First-principles data

1. t-ZrO₂: WC mean electron effective mass 0.76 m_e
2. Y₃Sc₂Ga₂N₇ (space group I4/mmm), cell parameters taken from Y₃Sc₂In₂N₇: HSE06 theoretical band gap 1.09 eV
3. SnSe₂ (space group R-3m): r2SCAN+rVV10 volume 26.8 Å³/atom; vs experiment: SnSe2 (P-3m1): volume = 25.64 Å³/atom (diffraction)
4. V₂MoO₈ (space group Cmm2): CHGNet 0.3.0 (machine-learned potential) volume 13.7 Å³/atom; vs experiment: volume = 13.18 Å³/atom (diffraction)
5. MgSc2Rh (space group P4/mmm): MACE-MPA-0 (machine-learned potential) bulk modulus 65 GPa
6. PbSiOSe2 (space group P212121): r2SCANh volume 25.0 Å³/atom
7. orthorhombic TiPd martensite, uniaxial ε_[100] = -3.6%, ε⊥ = 0: r2SCAN (remark: doubtful) energy relative to the unstrained cell 17.16 meV/atom
8. Rh₄NiCu₅ (space group P3m1), +1% (0001) biaxial strain, out-of-plane dimension fixed: PBEsol (remark: doubtful) net magnetic moment 0.10 μB/atom